DFT results

## LiO (P-62m)
PET-OMAD-S (machine-learned potential) results
mean lattice thermal conductivity at 300 K: 6.360 W/(m K)
lattice thermal conductivity across the c axis at 300 K: 5.234 W/(m K)
lattice thermal conductivity along the c axis at 300 K: 8.613 W/(m K)
mean lattice thermal conductivity at 300 K with a single isotope of each element: 6.382 W/(m K)

## zinc-blende BP (F-43m)
GGA-PBEsol results
mean lattice thermal conductivity at 300 K: 501.6 W/(m K)
mean lattice thermal conductivity at 300 K with a single isotope of each element: 562.0 W/(m K)
experimental value: thermal conductivity = 350 W/(m K) (300 K)

## hawleyite (cadmium(II) sulfide)
r2SCAN meta-GGA results
mean lattice thermal conductivity at 300 K: 15.93 W/(m K)
mean lattice thermal conductivity at 300 K with a single isotope of each element: 16.82 W/(m K)
experimental value: CdS (P63mc): thermal conductivity = 0.2 W/(cm K), or 20 W/(m K) (300 K)

## indium(III) phosphide (InP)
GGA-PBEsol results
mean lattice thermal conductivity at 300 K: 66.41 W/(m K)
mean lattice thermal conductivity at 300 K with a single isotope of each element: 67.14 W/(m K)
experimental value: thermal conductivity = 0.68 W/(cm K) (300 K, n-type)